GGA-PBE predicts that KZnF₃ fluoroperovskite (uniaxial [001] strain of -2.4%, laterally clamped) has a wavenumber of the lowest-lying optical phonon at the Brillouin zone centre (negative if imaginary) of 120.7 cm^-1, a relative permittivity ε_r (electronic contribution, averaged over directions) of 2.381, a zero-frequency electronic refractive index (directional average) of 1.543 and a birefringence n_∥ − n_⊥ relative to the optic axis of -0.001. Experiment gives unstrained KZnF3 (Pm-3m) an electronic permittivity of 2.17 (single crystal, infrared reflectivity at room temperature) and a refractive index of 1.53 (at 589 nm).
CHGNet 0.3.0 (machine-learned potential) gives an ultrathin sheet of Hf₂ZrS₂Se₄ (uniaxial strain ε_yy = +0.75%, y in-plane and ⊥ shortest lattice vector) a wavenumber of the lowest-lying optical phonon at the Brillouin zone centre (negative if imaginary) of 47.24 cm^-1.
DFT-LDA gives VOs₂Al (space group Fm3̄m, No. 225) a wavenumber of the lowest-lying optical phonon at the Brillouin zone centre (negative if imaginary) of 197.8 cm^-1.
SevenNet-0 (machine-learned potential) predicts that Li₂TaNbO₆ (space group Amm2, No. 38) has a wavenumber of the lowest-lying optical phonon at the Brillouin zone centre (negative if imaginary) of 77.39 cm^-1.
DFT-LDA predicts that CaGaSiH (space group P3m1, No. 156) has a wavenumber of the lowest-lying optical phonon at the Brillouin zone centre (negative if imaginary) of 168.2 cm^-1.
GGA-PBEsol predicts that TaNbP₂ (space group Imm2, No. 44) (uniaxial [010] strain of +1%, laterally clamped) has a wavenumber of the lowest-lying optical phonon at the Brillouin zone centre (negative if imaginary) of 159.9 cm^-1.
PW91 gives Pb₃Se₂Te (space group P3̄m1, No. 164) ((0001)-plane biaxial strain: +0.75%) a wavenumber of the lowest-lying optical phonon at the Brillouin zone centre (negative if imaginary) of 27.81 cm^-1.
SevenNet-l3i5 (machine-learned potential) predicts that TiSi₄C₅ (space group R3m, No. 160) has a wavenumber of the lowest-lying optical phonon at the Brillouin zone centre (negative if imaginary) of 72.32 cm^-1.